Simulation summary

Within r2SCAN meta-GGA, LuMn5Bi6 (P-31m) is found to have a theoretical band gap of 0.0 eV.

BaBeSi2O6 (P21/c, no. 14) was studied in r2SCAN meta-GGA, where its volume equals 13 Å³/atom.

Within HSE06 hybrid DFT, CsLiHg2S3 (Pmm2, no. 25) is found to have a theoretical least direct gap of 1.88 eV.

Within HSE06 hybrid DFT, LiMgBO3 (P-1) is found to have a theoretical band gap of 6.7 eV.

EuIF (R-3m) was studied in r²SCAN+rVV10, where its density equals 5.83 g/cm³, its energy above competing phases equals 138 meV/atom and its cohesive energy equals 4.51 eV/atom.

Within r²SCAN+rVV10 with independent particles and HSE06's gap, where absorption reaches 1 per μm, NaAs2F7 (Imm2, no. 44) (gap: HSE06, wavelength: 589, thickness: 500) (remark: by direct transitions alone, 0.44 eV above the indirect gap) is found to have a photon energy at which absorption reaches 1 per μm of 6.84 eV.

Within the RPA on the volume (on PBEsol's orbitals), CsNaTe (P4/nmm, no. 129) is found to have a volume by the RPA of 39.64 Å³ per atom.

Within r²SCAN+U, Rb4MnF6 (I4/mmm, no. 139) is found to have a density of 3.90 g/cm³ and an energy above competing phases of 8 meV/atom.

Within r2SCAN meta-GGA, Cs2HfF6 (Fm-3m, no. 225) is found to have a centre of the filled Cs p states of -3.90 eV.

U2Cr2C3 (C2/m, no. 12) was studied in r2SCAN meta-GGA, where its volume equals 12 Å³/atom.

Within r2SCAN meta-GGA, TaGe2 (I4/mmm, no. 139) is found to have a bulk modulus of 162 GPa.

Within optB86b-vdW, LiOH·H2O (Cmc21, no. 36) is found to have a density of 1.52 g/cm³ and an energy above competing phases of 25 meV/atom. In the lab, LiOH(H2O) (monoclinic, C2/m) shows a density of 1.51 g/cm³.

PtTe2 (P63/mmc) was studied in r²SCAN+rVV10, where its theoretical band gap equals 0.2 eV. Experiment gives PtTe2 (1T monolayer, P-3m1) a band gap of 0.51 eV (monolayer, film, scanning tunneling spectroscopy).

Within HSE06 hybrid DFT, NaAg2PS4 (I-42m, no. 121) is found to have a formation energy of -0.5 eV/atom.

NdPtGe (I41md, no. 109) was studied in DFT (PBE), where its formation energy equals -1.0 eV/atom.

BaAg2SiSe4 (I-42m, no. 121) was studied in HSE06 hybrid DFT, where its theoretical least direct gap equals 1.97 eV, its density equals 5.46 g/cm³ and its energy above competing phases equals -22 meV/atom. In the lab, it shows a density of 5.631 g/cm³ (tetragonal, calculated from X-ray cell).